Computed values

[rVV10] Sr2CoWS6 (space group #225): magnetic moment per atom = 0.1 μB/atom
[DFT-PBE] RuCoNi (space group #11), (100) plane strained biaxially by +1%: magnetic moment per atom = 0.5 μB/atom
[DFT-PBE] TiVO3 (space group R-3) (remark: not the ground state): magnetic moment per atom = 0.3 μB/atom
[PBE+U] KMn2Se2O10 (space group #12): magnetic moment per atom = 0.5 μB/atom
[DFT (LDA)] Mo2VWS8 (space group P-6m2): magnetic moment per atom = 0.0 μB/atom
[DFT-r2SCAN] D03 Fe3Si: magnetic moment per atom = 1.7 μB/atom [measured: saturation moment per atom 1.21 μB (D0_3 (AlFe3 type), 6.5 K)]
[RPBE] alpha-MnTe (space group #194): magnetic moment per atom = 0.0 μB/atom
[DFT-PBEsol] Co6CuAl (space group P4/mmm): magnetic moment per atom = 1.1 μB/atom
[DFT-PBEsol] RhCo (space group #166), under an applied pressure of 4.5 GPa: magnetic moment per atom = 1.0 μB/atom
[DFT-PBE] Hf2VNbO8 (space group #25): magnetic moment per atom = 0.2 μB/atom
[r2SCAN+rVV10] MnCl3 (space group P3212) (remark: not the ground state): magnetic moment per atom = 1.0 μB/atom
[DFT-r2SCAN] VCuCl2F (space group #12), under an applied pressure of 6 GPa: magnetic moment per atom = 0.0 μB/atom
[SCAN] FePdB2 (space group #119): magnetic moment per atom = 0.3 μB/atom
[DFT-PBEsol] rutile MnF2 (space group P42/mnm) (remark: not the ground state): magnetic moment per atom = 1.7 μB/atom
[DFT-PBE] FeNi2 (space group Cmcm): magnetic moment per atom = 1.4 μB/atom [measured: FeNi2 (alloy, Fm-3m): saturation moment per atom 1.444 μB (2 K, SQUID)]
[DFT-PBEsol] CuIn2SnO6 (space group P-6m2), -0.5% biaxial strain in the (0001) plane: magnetic moment per atom = 0.1 μB/atom
[DFT (LDA)] Mn5NiSnGe (space group #38), -1.5% axial strain in the [001] direction: magnetic moment per atom = 1.0 μB/atom
[DFT-PBEsol] Sr2TiRuO6 (space group #87): magnetic moment per atom = 0.2 μB/atom
[DFT-PBEsol] AlVO3 (space group Pm-3m): magnetic moment per atom = 0.4 μB/atom
[DFT-PBE] V2RuFe3P12 (space group #10): magnetic moment per atom = 0.1 μB/atom
[MS2] La2MnAlO6 (space group #123) (remark: doubtful: the run may have ended in a false, metastable or unconverged electronic or spin state): magnetic moment per atom = 0.2 μB/atom
[DFT (LDA)] Mg3Cu2O5 (space group R-3m): magnetic moment per atom = 0.0 μB/atom
[r2SCAN+rVV10] VSTe (space group #164), lattice fixed to that of MoSTe: magnetic moment per atom = 0.3 μB/atom
[DFT-HSE06] Sc2Mn2N3Cl3 (space group #187): magnetic moment per atom = 0.7 μB/atom